[hybrid DFT (HSE06)] Al5Cu6Ta (No. 65): computed E_gap = 0.00 eV
[revM06] anatase (TiO2), -1% strain applied along the [100] axis: computed E_gap = 5.86 eV; vs measured: unstrained TiO2 (I41/amd): optical gap = 3.2 eV (the edge, not the first allowed direct transition, at room temperature, by optical absorption)
[hybrid DFT (HSE06)] RhLaCd2 (No. 63): computed E_gap = 0.00 eV
[hybrid DFT (HSE06)] MoTi (No. 129): computed E_gap = 0.00 eV